DFT results

formula, symmetry, method, result, expt.
manganese nickel germanide MnNi6Ge6, #191, r²SCAN, average volume per atom 13.0 Å^3/atom, -
Ti-Ta-Tc compound TiTa2Tc, #99, r²SCAN+rVV10, average volume per atom 16.5 Å^3/atom, -
rubidium strontium tungsten oxide Rb2Sr2W2O9, #164, r²SCANh, average volume per atom 14.6 Å^3/atom, -
ZnBr2, P63mc, r²SCAN+rVV10, average volume per atom 24.9 Å^3/atom, ZnBr2 (I41/acd): volume = 29.42 Å³/atom (diffraction)
chalcopyrite AgAlSe2, I-42d, r²SCAN+rVV10, average volume per atom 24.3 Å^3/atom, volume = 23.83 Å³/atom (diffraction)
bismuth indium telluride BiInTe2, #166, r²SCAN+rVV10, average volume per atom 32.8 Å^3/atom, -
cesium gold bromide Cs3AuBr2, #71, r²SCAN+rVV10, average volume per atom 46.6 Å^3/atom, -
Mn6Cr2O9, R-3, r²SCAN+U, mass per unit volume 5.20 g cm⁻³; E_hull (compound itself excluded from the hull) 82 meV per atom, -